Q: What does r2SCAN with independent particles and HSE06's gap give for GeN₃P (Cc)?
A: The Abbe's number is 40.2, the polarization anisotropy of the absorption onset is 0.48 eV, the independent-particle electronic dielectric constant is 4.04, the maximum theoretical power conversion efficiency (PCE) of a solar absorber layer 500 nm thick is 0.0 % and the α(589 nm) is 0.00 per μm.

Task: estimate the r2SCAN with independent particles and HSE06's gap result for rhombohedral lanthanum aluminium oxide (R3̄c).
Answer: Abbe's number 47.4, polarization anisotropy of the absorption onset 0.09 eV, independent-particle electronic dielectric constant 4.07, maximum theoretical power conversion efficiency (PCE) of a solar absorber layer 500 nm thick 0.0 % and α(589 nm) 0.00 per μm
When it is measured, the electronic permittivity is 4.51 (perovskite, single crystal, FTIR reflectivity with factorized TO-LO fit).

Q: What does r2SCAN with independent particles and HSE06's gap give for orthorhombic yttrium tungstate?
A: The Abbe's number is 36.8, the polarization anisotropy of the absorption onset is 0.04 eV, the independent-particle electronic dielectric constant is 2.87, the maximum theoretical power conversion efficiency (PCE) of a solar absorber layer 500 nm thick is 0.0 % and the α(589 nm) is 0.00 per μm.

Q: What does r2SCAN with independent particles and HSE06's gap give for AlGa₂InO₆ (Pna2₁)?
A: The Abbe's number is 40.8, the polarization anisotropy of the absorption onset is 0.09 eV, the independent-particle electronic dielectric constant is 3.44, the maximum theoretical power conversion efficiency (PCE) of a solar absorber layer 500 nm thick is 0.0 % and the α(589 nm) is 0.00 per μm.

Q: What does r2SCAN with independent particles and HSE06's gap give for tetragonal strontium molybdate(VI)?
A: The Abbe's number is 31.4, the polarization anisotropy of the absorption onset is 0.10 eV, the independent-particle electronic dielectric constant is 3.91, the maximum theoretical power conversion efficiency (PCE) of a solar absorber layer 500 nm thick is 0.0 % and the α(589 nm) is 0.00 per μm.

Task: estimate the r2SCAN with independent particles and HSE06's gap result for Ba₂O₅W (Pnma).
Answer: Abbe's number 29.8, polarization anisotropy of the absorption onset 0.09 eV, independent-particle electronic dielectric constant 4.24, maximum theoretical power conversion efficiency (PCE) of a solar absorber layer 500 nm thick 0.0 % and α(589 nm) 0.00 per μm

Task: estimate the r2SCAN+U with independent particles and r2SCAN+U's gap result for GdMo₄Na₅O₁₆ (I4₁/a).
Answer: Abbe's number 20.0, polarization anisotropy of the absorption onset 0.03 eV, independent-particle electronic dielectric constant 3.93, α(589 nm) 0.00 per μm and maximum theoretical power conversion efficiency (PCE) of a solar absorber layer 30 nm thick 0.0 %

Task: estimate the r2SCAN+rVV10 with independent particles and HSE06's gap result for LiNbRb₂S₄ (Fddd).
Answer: Abbe's number 12.4, polarization anisotropy of the absorption onset 0.42 eV, independent-particle electronic dielectric constant 4.23, maximum theoretical power conversion efficiency (PCE) of a solar absorber layer 500 nm thick 1.5 % and α(589 nm) 0.00 per μm